DFT results

With PBEsol, we obtain for CdZn3Te2Se2 (Pmm2) (remark: doubtful) a static relative permittivity of 12.

Calculations on Mg2CdHgS2Se2 (Pmm2) with r2SCAN+D3(BJ) yield a static relative permittivity of 10.

Calculations on MgIn2SeS3 (P1) (+1.2% uniaxial strain along [100]) with PBEsol yield a static relative permittivity of 9.

With r²SCAN, we obtain for trigonal silver fulminate (AgNCO) a static relative permittivity of 6.

Calculations on Na₂SnTeO₆ (R3) (+2% [0001] uniaxial strain) with r2SCAN+D3(BJ)-ATM yield a static relative permittivity of 7.

With r²SCAN, we obtain for Li₄Sn₂Se₃STe₂ (P1) a static relative permittivity of 8.

Calculations on BeMgGeTe₄ (I4̄) with PBEsol (remark: doubtful) yield a static relative permittivity of 13.

With r²SCAN, we obtain for SrTiSi₂O₇ (Cmcm) a static relative permittivity of 10.

With LDA+U, we obtain for YLuVAsO8 (I-4m2) a static relative permittivity of 10.

With r2SCAN+D3(BJ), we obtain for RbScO2 (I-42d) (at 3 GPa) a static relative permittivity of 8.

Calculations on Cs₂CdS₂ (Ibam) ((010) biaxial strain, ε = +1.6%) with PBEsol yield a static relative permittivity of 10.

Calculations on NaBi₂TaO₆ (R3) ((101̄0) biaxial strain, ε = -1.5%) with r²SCAN yield a static relative permittivity of 30.

Calculations on Ba4P2IBr (P2/m) with r2SCAN+D4 yield a static relative permittivity of 13.

With r²SCAN, we obtain for ZnCdGa4O8 (C2/m) a static relative permittivity of 12.

Calculations on Cs2PtF4Cl2 (I4/mmm) (+1% uniaxial strain along [001]) with r²SCAN yield a static relative permittivity of 6.

With r²SCAN, we obtain for InGaAlP₂As (Cm) a static relative permittivity of 12.

With r²SCAN, we obtain for BaLa₂SnO₆ (R3) (-3% [0001] uniaxial strain) a static relative permittivity of 18.

With r²SCAN, we obtain for Li6NO5I (F-43m) a static relative permittivity of 8.

With r²SCAN, we obtain for AgAlS2 (P63/mmc) a static relative permittivity of 9.

Calculations on Mg₂V₂O₇ (P1̄) (-3% biaxial strain in (010), no Poisson relaxation) with PBEsol yield a static relative permittivity of 11. Experiment gives unstrained Mg2V2O7 (P-1) a static permittivity of 10.5 (polycrystal, microwave dielectric measurement).

With r²SCAN, we obtain for CsLaS₂ (R3m) a static relative permittivity of 12.

Calculations on TlHfS₂Cl (P2₁/m) with PBEsol (remark: doubtful) yield a static relative permittivity of 24.

With PBEsol, we obtain for ordered ZnSe₀.₂Te₀.₈ (Imm2) (remark: doubtful) a static relative permittivity of 11.

Calculations on Al₄InP₄Sb (I4̄) with PBEsol yield a static relative permittivity of 12.

Calculations on half-Heusler HfPtGe (F4̄3m) with PBEsol yield a static relative permittivity of 20.

Calculations on Ge₂N₂O (Cmc2₁) (-2% [010] uniaxial strain) with r²SCAN yield a static relative permittivity of 7.

With PBEsol, we obtain for ZnTiN₂ (I4̄2d) (+3.38% shear deformation between [001] and [100]) a static relative permittivity of 15.

Calculations on AlInSiS (Cc) with r²SCAN yield a static relative permittivity of 13.

With r²SCAN, we obtain for ordered ZnS₀.₅Se₀.₅ (C2) a static relative permittivity of 9.

With PBEsol, we obtain for Sr3AlPO3 (P63/mmc) (remark: doubtful) a static relative permittivity of 60.

Calculations on LiBSiS₄ (I4̄) with PBEsol yield a static relative permittivity of 8.

With PBEsol, we obtain for LiTaOsSi (F4̄3m) a static relative permittivity of 36.